First-principles data

- CaPbCrNbO6 [F-43m]: PBE (remark: doubtful) directionally averaged hole effective mass (harmonic mean) 2.500 m0
- SbNb2BiO10 [Pm]: r2SCAN ΔHf -1.98 eV per atom
- CdIn4As4O [R3m]: PBE ΔHf -0.33 eV per atom
- GeBi4Te7 [P-3m1], +3% biaxial strain in the (0001) plane, other dimensions held: vdW-DF-cx directionally averaged hole effective mass (harmonic mean) 0.112 m0, strain-induced change in total energy 17.51 meV atom⁻¹, mean in-plane stress σ∥ (positive = tensile) 2.527 GPa
- In2GaSb3 [P3m1]: PBE (remark: doubtful) N(E) within ~0.2 eV of EF 0.027 states/eV per atom
- rutile SnO2 [P42/mnm], started as Pnnm: rigid-ion Morse (force field) energy relative to the rutile phase 0.000 meV atom⁻¹
- γ-CuCl, uniaxially strained by -2% along [001]: PBEsol frequency of the lowest Γ-point optical mode (negative values denote imaginary frequencies) 161.5 1/cm
- W3Mn [R-3m]: r2SCAN net magnetization 0.48 μB per atom
- Bi3SbSeSTe4, sheet: PBE0@PBE (remark: doubtful) electron affinity (EA) 3.90 eV
- InN: AM05 (remark: doubtful) polycrystalline shear modulus in the Voigt-Reuss-Hill approximation 47.16 GPa, polycrystalline Young's modulus (Hill) 125.0 GPa, elastic stiffness c11 192.7 GPa, elastic stiffness c12 95.85 GPa, elastic stiffness c13 77.11 GPa, elastic stiffness c33 188.4 GPa; vs experimental value: C12 104 GPa (298 K); InN (P63mc): C11 225 GPa (film, grazing-incidence inelastic x-ray scattering), C13 108 GPa (film, grazing-incidence inelastic x-ray scattering), C33 265 GPa (film, grazing-incidence inelastic x-ray scattering)
- Pb2MgSSe2 [Immm], ε_biax = +2% in the (010) plane: PBE volume 27.6 Å³/atom
- In3Ga3AlSb7 [R3m], uniaxial strain ∥ [0001]: -3%, transverse dimensions constant: PBE computed E_gap 0.00 eV
- PbO, sheet, constrained to the SnO lattice: r2SCAN (remark: without LO-TO splitting) highest phonon wavenumber at q = 0 (without LO–TO splitting) 571 1/cm
- Mg2CdZnO4 [P4/mmm], uniaxially strained by -2% along [110]: HSE06@PBE computed Eg (direct) 3.583 eV
- Co2PtCu4 [R3m], ε_biax = -3.6% in the (0001) plane: MACE-MPA-0 (machine-learned potential) strain-induced change in total energy 40.04 meV atom⁻¹, mean in-plane stress σ∥ (positive = tensile) -15.61 GPa
- ZrTi2O6 [C222]: SevenNet-0 (machine-learned potential) volume 22.1 Å³/atom